K$_3$Ag$_3$Sb$_2$ (space group R$\bar{3}$m) by PET-OMat-S+D3(BJ) (machine-learned potential) -> elastic constant C44 9.01 GPa, Poisson's ratio (Hill average) 0.316, longitudinal speed of sound in a polycrystal 2.757 km/s, transverse speed of sound in a polycrystal 1.431 km/s, elastic Debye temperature 154.1 K
Li3TaO4 (space group C2/m), -2% biaxial strain in the (001) plane by MACE-MPA-0 (machine-learned potential) -> energy relative to the unstrained cell 5.357 meV/atom, mean in-plane stress, positive in tension -4.626 GPa
Mn$_2$Ge (space group I4/mmm) by LDA -> density of states within about 0.4 eV of the Fermi level 1.199 states/eV per atom, spin polarisation near the Fermi level 2.98 %, largest spin moment on one atom 1.824 μB
MoRu$_7$ (space group P$\bar{6}$m2) by r²SCAN -> lattice constant a 2.715 Å, lattice constant c 17.23 Å, density 12.13 g/cm³, mean distance to the nearest neighbour 2.648 Å
ordered Hf$_{0.5}$Zr$_{1.5}$Pd (space group P4mm), at 2 GPa by r²SCAN -> calculated band gap 0.00 eV
NaBeAs (space group P-6m2) by WC -> calculated band gap 0.51 eV
magnesium orthogermanate (space group Imma) by HSE -> calculated band gap 4.95 eV; vs experiment: Mg2GeO4 (spinel, Fd-3m): optical gap = 5.1 eV (film, spectroscopic ellipsometry)
In3Al2AsSb4 (space group R3m), -2% biaxial strain in the (10-10) plane by SevenNet-0 (machine-learned potential) (remark: without LO-TO splitting) -> highest zone-center phonon frequency 304 cm-1
Cs2NaYCl6 (space group Fm-3m) by r²SCAN -> volume 30.9 Å³/atom; vs experiment: volume = 30.97 Å³/atom (diffraction)
BaSrAuAs (space group F$\bar{4}$3m) by r2SCAN+rVV10 -> formation energy -1.12 eV/atom
MgNi2AsP (space group Fmm2) by GGA-PBEsol -> volume 14.1 Å³/atom
NaCa$_3$Zn$_2$ (space group P4mm) by PET-OMat-S (machine-learned potential) -> lowest optical phonon at the zone centre (negative if imaginary) 47.28 cm⁻¹
YAu2Zn3 (space group P6/mmm) by WC -> density of states within about 0.2 eV of the Fermi level 0.421 states/eV per atom
Ti$_3$Mn$_2$Fe (space group P4/mmm) by GAM (remark: doubtful) -> lowest optical phonon at the zone centre (negative if imaginary) 112.7 cm⁻¹
Cu$_4$ZrS$_4$ (space group I$\bar{4}$2m), -0.8% biaxial strain in the (110) plane by HISS -> calculated smallest direct gap 3.308 eV
ZrMo$_3$Se$_2$Te$_6$ (space group P3m1) by r2SCAN+rVV10 -> volume 25.6 Å³/atom
aluminum vanadate (space group Cmcm) by AM05 -> formation energy -2.71 eV/atom
ScZr$_3$N (space group Pm$\bar{3}$m) by HSE -> lowest optical phonon at the zone centre (negative if imaginary) 56.77 cm⁻¹
Sr$_2$CaRuO$_6$ (space group I4/m) by SevenNet-l3i5 (machine-learned potential) -> highest zone-centre vibration of the computed cell 693.4 cm⁻¹
Ta$_2$NbRu$_6$Pt$_3$ (space group C2/m), at 6 GPa by HSEsol -> density of states within about 0.4 eV of the Fermi level 0.454 states/eV per atom
LuInSe$_2$ (space group R3m), +0.5% biaxial strain in the (0001) plane by HSE -> calculated smallest direct gap 2.125 eV, energy relative to the unstrained cell 0.346 meV/atom, mean in-plane stress, positive in tension 0.393 GPa
RbCs$_2$TeF (space group P4/mmm) by HSE -> calculated smallest direct gap 2.687 eV
MgCdZn$_2$Se$_4$ (space group R3m) by r²SCAN -> formation energy -0.96 eV/atom
GdIr$_2$Ga$_2$ (space group I4/mmm), -2% uniaxial strain along [001] by GGA-PBEsol -> density of states within about 0.2 eV of the Fermi level 0.506 states/eV per atom, spin polarisation near the Fermi level -15.97 %, largest spin moment on one atom 7.028 μB, energy relative to the unstrained cell 3.191 meV/atom, uniaxial stress, positive in tension -3.007 GPa